DFT results

At the LDA level, GaW4Se8 (F-43m) (remark: doubtful: the average over energy may be far from the value at the Fermi level itself, and can even change the other way) shows an electronic density of states near the Fermi level (within about 0.4 eV) of 0.391 states/eV per atom.

At the PET-OMAD-S (machine-learned potential) level, ZrWNbC3 (P3m1) shows a bulk modulus K of 282 GPa.

According to r²SCAN, AlGaBi4Sb6 (Pm) has a Bi-site bond length averaged over the 4 nearest neighbours of 3.084 Å.

According to r²SCAN, Ga7As6Sb (I-4m2) (remark: doubtful: it includes the strain energy of another functional's geometry) has an E_f of -0.41 eV/atom.

According to LAK, AlV4C3 MAX phase (+4.5% (0001) biaxial strain) has an electronic density of states near the Fermi level (within about 0.4 eV) of 0.534 states/eV per atom.

Experiment gives HfPbO3 (Pbam) a volume of 14.12 Å³/atom (diffraction). According to LAK, cubic HfPbO3 has an average volume per atom of 14.3 Å^3/atom.

When unstrained GaInO3 (P63/mmc) is measured, the volume is 11.42 Å³/atom (diffraction). According to MACE-MPA-0 (machine-learned potential), GaInO3 (R3c) (uniaxially strained by +4.5% along [0001]) has an average volume per atom of 11.7 Å^3/atom.

At the PBE level, LaYAl2O6 (R32) (-0.75% biaxial strain in the (10-10) plane) shows a strain energy per atom of 1.402 meV per atom and a mean biaxial stress (tension positive) of -2.890 GPa.

According to HSE06, AgLa3SiS7 (P63) (-0.5% (0001) biaxial strain) has a theoretical E_gap of 2.96 eV.

As measured, LiNbO3 (hexagonal, R3c) has a formation enthalpy of -1365.2 kJ/mol (298 K). According to RPBE, LiNbO3 (C2/m) (remark: doubtful: it includes the strain energy of another functional's geometry) has an E_f of -2.44 eV/atom.

Experiment gives unstrained Mn3O4 (spinel, I41/amd) a saturation moment per atom of 0.2643 μB (single crystal, magnetometry). At the HSE06 level, Mn3O4 (I41/amd) (+2% biaxial strain in the (100) plane, other dimensions held) (remark: not the ground state) shows a net spin moment of 1.86 μB/atom.

According to SevenNet-l3i5 (machine-learned potential), NbSF2 (P4/mmm) (-3% biaxial strain in the (001) plane) has an average volume per atom of 19.2 Å^3/atom.